Crystal, Symmetry, Case, Method, Remark, Result, expt.
Pb2SSe, R-3m, "neutral antisite Se on the S sublattice, cell size N_atoms = 28", HSE06@PBE, -, theoretical widest DOS gap near the Fermi level E_F 0.744 eV; theoretical electronic gap between occupied and empty levels 0.744 eV, "undoped PbS0.5Se0.5 (alloy, Fm-3m): band gap 0.33 eV (300 K)"
CaAg, Cmcm, -, DFT (PBE), -, V/N 27.4 Å³/atom, volume 27.22 Å³/atom (diffraction)
In5P2As3, R3m, -, DFT (PBEsol), -, theoretical E_g 0.00 eV, "In5P2As3 (alloy, F-43m): band gap 0.79 eV (film, 77 K, photoluminescence)"
CoNi4Cu, Cm, -, EAM (force field), -, V/N 11.2 Å³/atom, -
Al4Li9, P-1, -, DFT (PBEsol), -, formation enthalpy -0.15 eV/atom, -
Al4P2S3, -, "(11-20) thin film, thickness t ≈ 8 Å (ordered-cell indices), Te substitution at the outermost S sites", RPBE, -, theoretical E_g 0.00 eV, -
SnHfZn2O6, P21/c, -, DFT (PBEsol), -, unit-cell parameter a 5.306 Å; cell parameter along the b axis 5.353 Å; c lattice constant 9.433 Å; mass density 7.834 g/cm³; mean nearest-neighbor separation 2.020 Å; cell angle beta (conventional cell) 124.0 degrees, -
AlScYN3, C2/m, -, DFT (PBE), -, V/N 11.6 Å³/atom, -
Ga2Al3As5, Cm, -, DFT-LDA, doubtful: it includes the strain energy of another functional's geometry, formation enthalpy -0.43 eV/atom, -
CoPtAuCu, Pmm2, "(110) surface, 6.7 Å film", DFT (PBE), -, magnetic moment per atom 0.59 μ_B/atom, -
MgCuFeMo, P4mm, "(110) face, 3.7 Å thick film", DFT (PBEsol), -, D(E) averaged from about 0.2 eV below to about 0.2 eV above E_F 0.655 states/eV per atom; spin polarization P close to the Fermi level -26.09 %; largest local magnetic moment (spin contribution) 2.591 Bohr magnetons, -
AlGaNP, R3m, "Ge substitutional on Al, 1 out of 7", PET-OMat-S (machine-learned potential), -, substitutional energy 1.01 eV, -
SnGe, F-43m, "neutral antisite Sn on the Ge sublattice, cell size N_atoms = 32", DFT (PBE), -, D(E) averaged from about 0.4 eV below to about 0.4 eV above E_F 0.079 states/eV per atom, -
VO2(R), -, "(100) face, 11.5 Å thick film", DFT (PBE), -, surface energy 0.45 J/m^2, -
GeSnO4, Cmmm, "(010) face, 6.6 Å thick film", DFT (PBE), -, electron affinity (EA) 6.42 eV, -
NbP, I41md, -, DFT-LDA, doubtful: it includes the strain energy of another functional's geometry, formation enthalpy -1.13 eV/atom, -
W3MoTe8, Pm, -, PBE+D3(BJ), -, unit-cell parameter a 6.285 Å; cell parameter along the b axis 3.489 Å; c lattice constant 13.47 Å, -
HfSiC2, P1, "B substituting for C (site 6 of 8), 1 in 16", DFT (PBEsol), "doubtful: the moment doesn't fit the electron count, so bands are partly filled on this k-mesh", total magnetic moment per cell 0.874 Bohr magnetons; largest local magnetic moment (spin contribution) 0.162 Bohr magnetons, -
Cu3Ni2, Immm, "(001) face, 12.4 Å thick film", DFT (PBEsol), -, surface energy 2.03 J/m^2, -
AlH3, R-3c, "(11-20) surface, 6.6 Å film", HSE06 hybrid DFT, -, IP 6.97 eV, -
CuO, P42/mmc, -, DFT (PBEsol), doubtful, formation enthalpy -0.65 eV/atom, "CuO (monoclinic, C2/c): formation enthalpy -157.3 kJ/mol"
Si, -, "(111) face, 9.5-Å-thick slab passivated with hydrogen", DFT-LDA, -, IP 4.91 eV, -
BiSbSTe2, R3m, "two-dimensional structure, number of layers: 1", HSE06 hybrid DFT, doubtful, electron affinity (EA) 4.80 eV, -
In4Sb3As, P-43m, "neutral H in an interstitial position, cell size N_atoms = 32", DFT (PBE), -, maximum displacement of a host atom from its unrelaxed position 0.665 Å, -
1T-SnSSe, -, "two-dimensional structure, 3 monolayers", r2SCAN+rVV10, doubtful, IP 6.70 eV, -
Al2Sc2YN5, R3m, "Zr substitutional on Sc (site 2 of 2), 1 out of 8", r2SCAN meta-GGA, doubtful, substitutional energy -0.09 eV, -
Cs5RbCl6, P-3m1, "neutral H interstitial, 36-atom cell", DFT (PBEsol), -, maximum displacement of a host atom from its unrelaxed position 0.053 Å, -
wurtzite MgO, -, "neutral H in an interstitial position, cell size N_atoms = 48", DFT (PBEsol), -, theoretical widest DOS gap near the Fermi level E_F 3.264 eV; theoretical electronic gap between occupied and empty levels 0.000 eV, "undoped MgO (magnesia, Fm-3m): band gap 7.8 eV"
In2AlScO6, R3, "Y substitutional on Al, 1 out of 4", DFT (PBE), -, theoretical widest DOS gap near the Fermi level E_F 2.670 eV; theoretical electronic gap between occupied and empty levels 2.670 eV, -
VTaTi2Si4, Pmm2, -, vdW-DF-cx, -, D(E) averaged from about 0.4 eV below to about 0.4 eV above E_F 0.579 states/eV per atom, -
NiBe, -, "(110) thin film, t ≈ 11 Å, outermost Be atoms replaced with Ga", DFT (PBEsol), -, mean nearest-neighbor separation 2.236 Å; vertical height h between the lowest and highest atoms 10.28 Å; separation between a replacement atom and the closest atom in the rest of the thin film 2.325 Å, -
Ga4In2La, Cmm2, -, r2SCAN meta-GGA, doubtful: it includes the strain energy of another functional's geometry, mixing energy relative to LaIn6 and LaGa6 in the P4/nbm structure 35.33 meV/atom, -